Computed values

r²SCAN+rVV10 gives RbSSeY (No. 186) a volume of 28 Å³/atom.

r²SCAN+rVV10 predicts that TlCeCdTe3 (Cmcm) has a volume of 34 Å³/atom.

r²SCAN+U+rVV10 gives Br6CaNiRb2 (No. 225) a volume of 31 Å³/atom.

r2SCAN meta-GGA gives CeGe4La (No. 119) a volume of 24 Å³/atom.

r2SCAN meta-GGA gives Ga2NiPd6 (No. 69) a volume of 14 Å³/atom.

r2SCAN meta-GGA gives AlInMgS4 (No. 74) a volume of 20 Å³/atom.

In experiments on Rb6Ba4Cu12Se13 (Im-3), the volume is 25.77 Å³/atom (273 K, diffraction). r²SCAN+rVV10 predicts that Rb6Ba4Cu12Se13 (Im-3) has a volume of 25 Å³/atom.

r2SCAN meta-GGA predicts that FeNi2InC (P4/mmm) has a volume of 12 Å³/atom.

r²SCAN+U predicts that Mn3O8Zn3 (No. 12) has a volume of 11 Å³/atom.

r²SCAN+U gives ZnMn4O8 (R-3m) a volume of 11 Å³/atom.

r2SCAN meta-GGA predicts that Co3Mo2Rh3 (No. 187) has a volume of 13 Å³/atom.

r2SCAN meta-GGA gives Au5Ca6Ga (No. 71) a volume of 24 Å³/atom.

r2SCAN meta-GGA predicts that GeIn3Pt4Y2 (No. 115) has a volume of 21 Å³/atom.

r2SCAN meta-GGA gives Co2Fe6NiY3 (No. 166) a volume of 16 Å³/atom.

r2SCAN meta-GGA gives Ir4Mg3V (No. 123) a volume of 14 Å³/atom.

r2SCAN meta-GGA predicts that CaCu4Mg2 (No. 140) has a volume of 17 Å³/atom.

r2SCAN meta-GGA predicts that NaPuSSe (No. 160) has a volume of 25 Å³/atom.

r²SCAN+U predicts that CoMg14O16Zn (No. 123) has a volume of 9 Å³/atom.

r²SCAN+U gives MgO20P4V4 (No. 2) a volume of 11 Å³/atom.

r2SCAN meta-GGA gives FeMo4V5 (No. 123) a volume of 14 Å³/atom.

r²SCAN+rVV10 predicts that TlYOSe (P4/nmm) has a volume of 22 Å³/atom.

r2SCAN meta-GGA gives RhTiV2 (No. 216) a volume of 14 Å³/atom.

r2SCAN meta-GGA predicts that Co2Mn (No. 65) has a volume of 12 Å³/atom.

r²SCAN+U predicts that CrO6Y2Zn (No. 2) has a volume of 11 Å³/atom.